Computed values

The (010) facet of titanium tantalum silicide (TiTaSi4) (space group Amm2) (d_slab = 3.5 Å) was studied in GGA-PBEsol, where its mean nearest-neighbour (NN) spacing equals 2.476 angstrom, its z_max − z_min of the slab's atomic positions equals 3.226 angstrom and its closest atom–atom distance equals 2.376 angstrom.

bismuth selenide (Bi2Se3) (space group C2/m) was studied in PBE+D3(BJ), where its B_0 equals 38 GPa. Experiment gives Bi2Se3 (rhombohedral tetradymite, R-3m) a bulk modulus of 53 GPa (300 K, high-pressure powder XRD).

the Ge5Si(010) surface (space group Imm2) (H-capped slab of thickness 12.1 Å) was studied in PBE0@PBE, where its electron affinity equals 2.91 eV.

Within LDA, ordered ZnSe0.25S0.75 (space group Cm) is found to have a mixing energy relative to ZnSe and ZnS in the P63mc structure of 9.034 meV atom⁻¹.

A v_S^0 center in a sheet of B2S2Te (35-atom supercell) was studied in GGA-PBE, where its average DOS within approximately ±0.4 eV of the Fermi level equals 0.356 states/eV per atom.

Within LDA, a nanosheet of SnSSe (space group P-3m1) (3-layer) is found to have a cleaving energy of 0.18 J/m2.

the wurtzite GaN(10-10) surface (space group P6_3mc) (d_slab = 11.0 Å) was studied in GGA-PBE (remark: doubtful: it includes the strain energy of another functional's geometry), where its surface energy per unit area equals 1.80 J/m2.

Within GGA-PBE, the L12 Pt3Mn(111) surface (d_slab = 11.3 Å) is found to have a surface energy per unit area of 1.64 J/m2.

Within PET-MAD-S 1.6+D3(BJ) (machine-learned potential), ordered AlP0.4As0.6 (space group I-4m2) is found to have a frequency of the lowest Γ-point optical mode (negative values denote imaginary frequencies) of 79.15 1/cm.

BiSbTe3 (space group R3m) was studied in HSE06, where its calculated band gap equals 0.32 eV.

Within GGA-PBE, the TiGeSi(110) surface (space group F222) (d_slab = 4.2 Å) (remark: doubtful) is found to have an average DOS within approximately ±0.2 eV of the Fermi level of 0.425 states/eV per atom.

The (11-20) facet of lithium arsenide (Li3As) (space group P6/mmm) (d_slab = 11.3 Å) was studied in HSE06@PBE, where its electron affinity equals 2.99 eV.

Within GGA-PBE, BAl2N3 (space group Cm) is found to have a mean electronic dielectric constant ε_∞ of 4.775.

Within HSE06@PBE, a nanosheet of 4H-SnS2 (space group P6_3mc) (thickness 1 layer) is found to have an electron affinity of 4.94 eV. As measured, SnS2 (P-3m1) has an electron affinity of 4.2 eV.

Within GGA-PBE, indium aluminum arsenide (In5AlAs6) (space group Cm) is found to have a formation enthalpy of -0.27 eV atom⁻¹.

The (110) surface of ZrGeTe4 (space group Cmc21) (11.5 Å film) was studied in GGA-PBE, where its electron affinity equals 4.20 eV.

Within revTPSS, the ordered AlP0.2As0.6Sb0.2(11-20) surface (space group R3m) (d_slab = 8.1 Å) is found to have an electron affinity of 4.23 eV.

Within LDA, a P_As^0 center (next to 4 Al) in InAl2As2P (space group P3m1) (54-atom cell, μ_i = μ_i(pure element)) (remark: doubtful: it includes the strain energy of another functional's geometry) is found to have a formation energy E_f of -0.13 eV.

the θ-Al2Cu(101) surface (space group I4/mcm) (d_slab = 3.8 Å) was studied in r²SCAN, where its average DOS within approximately ±0.2 eV of the Fermi level equals 0.477 states/eV per atom.

The (100) facet of Mn-Fe-Ni compound MnFeNi2 (space group I-4m2) (d_slab = 5.2 Å) was studied in LDA (remark: not the ground state; doubtful: it includes the strain energy of another functional's geometry), where its surface energy per unit area equals 3.19 J/m2.

Within GGA-PBEsol, a Fe_Sn center (site 2 of 2) in tin carbide (SnC) (space group P6_3mc) (sublattice concentration 1/16) (remark: doubtful: the moment doesn't fit the electron count, so bands are partly filled on this k-mesh) is found to have a calculated energy separation between the highest filled and lowest empty states of 0.000 eV.

Within GGA-PBE, the SrGeMoO6(11-20) surface (space group P312) (d_slab = 7.7 Å) is found to have a surface energy per unit area of 0.68 J/m2.

ordered ZnIn0.5Ga0.5AlO4 (space group C2/m) was studied in GGA-PBEsol, where its mean atomic volume equals 10.5 Å3/atom.

Within r²SCAN+rVV10, Sb substituting for Te (site 2 of 4) in SnGeBi4Te8 (space group P-1) (1 in 16) is found to have a unit cell dimension a of 4.366 angstrom, a length of lattice vector b of 7.544 angstrom, a cell parameter along the c axis of 14.18 angstrom, an average distance from the dopant site to its 3 nearest neighbors of 3.010 angstrom and a relative change in volume per atom of -1.532 %.